Computed values

At the DFT (LDA) level, hexagonal Ge1 N2 Y3 (space group P63/mmc) shows a bulk modulus K of 133 GPa.
According to DFT-r2SCAN, triclinic Hg1 K1 (space group P-1) has an elastic shear modulus of 5 GPa and a Young's modulus of 12 GPa.
At the DFT-r2SCAN level, tetragonal Ir3 Nd5 (space group P4/ncc) shows a heat of formation of -0.7 eV/atom. In the lab, it shows a formation enthalpy of -0.6187 eV/atom (powder, direct synthesis calorimetry).
At the DFT-r2SCAN level, a neutral S-site vacancy in orthorhombic S2 Sb1 Y4 (space group Cmcm) shows a vacancy-induced Δμ_tot of 0.00 μB.
At the DFT-r2SCAN level, an orthorhombic Cu4 Se1 Te5(100) slab (space group Pmmn) shows a H adsorption energy (r2SCAN) of 0.25 eV.
At the DFT-r2SCAN level, YTa2N4 (space group Cmcm) shows a heat of formation of -1.6 eV/atom.
According to DFT-PBEsol, cubic Ga8 Pd16 Po1 Zr7 (space group Fm-3m) has a net magnetization of 0.0 μB per atom.
At the DFT-HSE06 level, Ca4Zr3O10 (space group Pbca) shows a computed electronic band gap of 5.7 eV.
At the DFT-r2SCAN level, a tetragonal Gd5 Pd2 Sb1(105) slab (space group I4/mcm) shows a surface energy γ of 0.9 J/m².
At the the study of adsorption in HSE06 (starting from r²SCAN's structures) level, a rhombohedral C3 Nb2 Ti2(10-17) slab (space group R-3m) shows an Ead of Cl using HSE06 of -2.895 eV.
According to DFT-r2SCAN, a hexagonal Co1 Si1 Ti1(11-21) slab (space group P-62m) has a H adsorption energy (r2SCAN) of -1.03 eV, a N adsorption energy (r2SCAN) of -1.81 eV and a hydrogen adsorption energy minus nitrogen adsorption energy with the r2SCAN meta-GGA functional of 0.78 eV.
According to DFT-PBEsol, interstitial H in Zr4GaC2 (space group Cmcm) has a binding energy of an extra hydrogen atom to the host lattice of 1.13 eV, a relaxation volume of one H interstitial of 1.6 Å3 and a total magnetic moment of the cell with one extra H atom relative to the pristine cell of 0.00 μB.
According to DFT-HSE06, orthorhombic Al1 Ga2 N3 (space group Imm2) has a computed smallest direct gap of 3.77 eV. When Al1 Ga2 N3 (alloy, P63mc) is measured, the band gap is 4.09 eV (film, photoluminescence peak).
According to DFT-r2SCAN, orthorhombic Ca1 F6 Zn2 (space group Pbcn) has a mass per unit volume of 4.33 g/cc, an E_compound − E_competing phases of 10 meV/atom and an energy of cohesion of 4.28 eV/atom.
According to r²SCAN+rVV10, tetragonal Ag7 Ba8 F8 Na1 Te8 (space group I-4m2) has an average volume per atom of 25 Å³/atom.
According to r²SCAN+rVV10, trigonal Li1 Pt1 Sb2 (space group P-3m1) has a bulk modulus K of 55 GPa.
According to band alignment in G0W0 (on r²SCAN's bands), a chalcopyrite magnesium germanium phosphide(110) slab has a G0W0 ionization potential of the most stable surface of 6.17 eV.
According to DFT-r2SCAN, tetragonal As1 Na1 Zn1 (space group P4/nmm) has a formation energy E_f of the most favorable swap defect between two different elements of 1.96 eV.
At the DFT-r2SCAN level, rhombohedral Sb3 Se1 Y4 (space group R-3m) shows a mass per unit volume of 5.84 g/cc, an E_compound − E_competing phases of 12 meV/atom, an energy of cohesion of 4.89 eV/atom and a density of states at the Fermi level of 0.23 per eV per atom.
According to r²SCAN+rVV10, a trigonal Al2 Mg2 S5(0001) slab (space group P-3m1) has an electron affinity (semilocal DFT) of 3.12 eV and a semilocal ionisation potential IP = E_vac − EV of 5.57 eV.
According to DFT-PBEsol, cubic Cu4 Sc1 Sn1 (space group F-43m) has a mass per unit volume of 8.08 g/cc, an E_compound − E_competing phases of 60 meV/atom and a density of states at the Fermi level of 0.67 per eV per atom.
At the DFT-r2SCAN level, orthorhombic Au3 Cs2 K5 (space group Cmc21) shows an average volume per atom of 46 Å³/atom.
At the DFT-HSE06 level, MgC20N2F28 (space group P-1) shows a computed smallest direct gap of 5.09 eV.
At the DFT-HSE06 level, AgBiBr4 (space group P2/c) shows a computed smallest direct gap of 3.00 eV.